GGA-PBE predicts that the (100) surface of SiGeO4 (P21) (13.0 Å film) has an IP of 6.5 eV.
When MoS2 (P63/mmc) is measured, the electron affinity is 4 eV. LDA predicts that a sheet of 3R-MoS2 (R3m) (1 layer) has an electron affinity (EA) of 4.4 eV.
SevenNet-l3i5 (machine-learned potential) gives LuInTa$_2$O$_8$ (P2, No. 3) a polycrystalline shear wave velocity of 2.680 km s⁻¹ and an elastic-constant Debye temperature T$_D$ of 384.1 K.
GGA-PBE predicts that HfZrTi$_2$O$_8$ (I-4m2, No. 119) has a Γ-point frequency of the computational cell's topmost phonon branch of 883.7 cm-1 and a ΔH$_{mix}$ relative to ZrTiO$_4$ (I41/amd) and HfTiO$_4$ (I41/amd) of 0.184 meV per atom.
GGA-PBE predicts that a neutral vacant oxygen site (next to 2 Sc) in Ba$_2$ScTaO$_6$ (P4/mmm, No. 123) (30-atom supercell, referenced to the pure elements) has a formation enthalpy of 5.4 eV.
vdW-DF2 gives the (001) surface of SeS (P4/mmm) (11.0 Å film) a WF of 5.3 eV.
r²SCAN predicts that the (110) facet of Mg$_4$Ni$_3$ (C2/m, No. 12) (11.4 Å thin film) has a WF of 3.6 eV.
GGA-PBEsol gives TiNbRu$_2$ (P4/mmm, No. 123) a mean density of states in a window of roughly ±0.2 eV centred on E$_F$ of 0.753 states/eV per atom and a mean Fermi velocity ⟨v$_F$⟩ of 3.535 10⁵ m/s.
MACE-MPA-0 (machine-learned potential) gives Ta$_4$Nb$_4$SiCN$_4$ (C222, No. 21) a bulk elastic modulus of 260 GPa.
LDA gives the (10-10) facet of SnSi$_5$C$_6$ (P31m, No. 157) (9.5 Å thin film) an IP of 5.9 eV.
GGA-PBEsol gives the (010) facet of In$_4$AlP$_3$Sb$_2$ (Cm, No. 8) (4.3 Å thin film) an electron affinity (EA) of 3.8 eV.
optB88-vdW predicts that an ultrathin sheet of tetradymite Bi$_2$Te$_2$S (1L nanosheet) has an electron affinity (EA) of 4.7 eV.
GGA-PBE predicts that the (110) facet of rock-salt strontium telluride (7.0 Å thin film) (remark: doubtful: it includes the strain energy of another functional's geometry) has an E$_{surf}$ of 0.6 J/m².
GGA-PBEsol predicts that a neutral vacant silicon site (site 2 of 5) in GeSi$_5$C$_5$Sn (Cm, No. 8) (simulation box of 36 atoms) (remark: doubtful) has a mean density of states in a window of roughly ±0.4 eV centred on E$_F$ of 0.200 states/eV per atom.
PET-OMat-S (machine-learned potential) gives a neutral Ag vacancy (site 2 of 2) in Ag2AlGaTe4 (I-4) (32-atom cell, from the pure elements) a formation enthalpy of 0.4 eV.
LDA gives a neutral vacant tellurium site (next to 3 Ga) in Ge$_2$SbGaTe$_5$ (P3m1, No. 156) (simulation box of 36 atoms) a mean density of states in a window of roughly ±0.4 eV centred on E$_F$ of 0.302 states/eV per atom.
LAK gives Cd substituting for Au in Au2Bi (Fd-3m) (25% Cd) a mean density of states in a window of roughly ±0.4 eV centred on E$_F$ of 0.336 states/eV per atom.
Measurements on LiF (Fm-3m) find a surface energy of 0.34 J/m² (experimental). SevenNet-l3i5 (machine-learned potential) gives the (110) facet of lithium fluoride (LiF) (4.3 Å thin film) an E$_{surf}$ of 0.8 J/m².
In the lab, GeSe (orthorhombic (GeS-type, Pnma)) shows an ionisation energy of 5.47 eV (photoemission). LDA gives a sheet of α-GeSe (Pnma) (3 layers) an IP of 4.8 eV.
r2SCAN+rVV10 predicts that the (11-20) facet of NiFe (P-6m2, No. 187) (4.9 Å thin film) has a calculated energy gap of 0.0 eV.
HSE06@PBE gives the (11-20) surface of NaNCO (R3m) (8.6 Å film) an electron affinity (EA) of 1.3 eV.
PET-MAD-S 1.6 (machine-learned potential) gives Mg$_3$As$_2$P$_4$ (P-43m, No. 215) an average volume per atom of 22 Å³ per atom.
GGA-PBE predicts that a neutral vacant carbon site (site 1 of 2) in TaNb$_2$C$_3$ (Immm, No. 71) (30-atom supercell, referenced to the pure elements) has a formation enthalpy of 0.3 eV.
GGA-PBEsol gives the (010) surface of MnCoP (Pnma) (5.1 Å film) a net spin moment of 1.0 μB/atom.
LDA predicts that the (001) facet of Ti$_3$CuAl$_2$ (P2/m, No. 10) (20.4 Å thin film) (remark: doubtful) has a WF of 4.6 eV.
GGA-PBEsol gives the (010) facet of ottemannite tin sesquisulfide (Pnma, No. 62) (3.8 Å thin film) an avg. NN distance r$_{NN}$ of 2.439 Å, a z$_{max}$ − z$_{min}$ of the slab's atomic positions of 2.986 Å and a shortest interatomic distance of 2.372 Å.
GGA-PBEsol gives the (110) facet of CsCl-type iron monoaluminide (6.0 Å thin film) a mean density of states in a window of roughly ±0.2 eV centred on E$_F$ of 1.236 states/eV per atom, a near-E$_F$ spin polarization of -69.00 % and a highest spin moment of any atom of 1.814 Bohr magnetons.
As measured, bulk SiO2 (P42/mnm) has an optical gap of 8.75 eV (single crystal, 290 K, optical absorption threshold). HSEsol gives the (100) surface of stishovite (SiO2) (P42/mnm) (6.3 Å film) a calculated energy gap of 6.5 eV.
r²SCAN gives Hg substituting for Al in AgAlO2 (P63/mmc) (under +1% of biaxial strain in the (0001) plane, 25% Hg) (remark: doubtful: the moment doesn't fit the electron count, so bands are partly filled on this k-mesh) a M$_{tot}$ per cell of 0.852 Bohr magnetons and a highest spin moment of any atom of 0.317 Bohr magnetons.
In the lab, HgSe (F-43m) shows a = 6.084 Å (cubic) and a density of 8.239 g/cm³ (tiemannite, calculated from X-ray cell). GGA-PBEsol predicts that zinc-blende mercury selenide (F-43m, No. 216) has a unit-cell edge length a of 6.146 Å, a volumetric mass density of 7.999 g/cm3, an avg. NN distance r$_{NN}$ of 2.661 Å and a mean nearest-neighbour (NN) distance of selenium for a coordination number of 4 of 2.661 Å.
rev-vdW-DF2 gives a neutral molybdenum self-interstitial in Mo$_2$S$_3$Se (P3m1, No. 156) (simulation box of 24 atoms) (remark: doubtful: the moment doesn't fit the electron count, so bands are partly filled on this k-mesh) a calculated highest occupied to lowest unoccupied eigenvalue gap of 0.000 eV.
r²SCAN gives Ba2TiRuO6 (P4/mmm) a ΔH$_f$ of -2.7 eV atom⁻¹.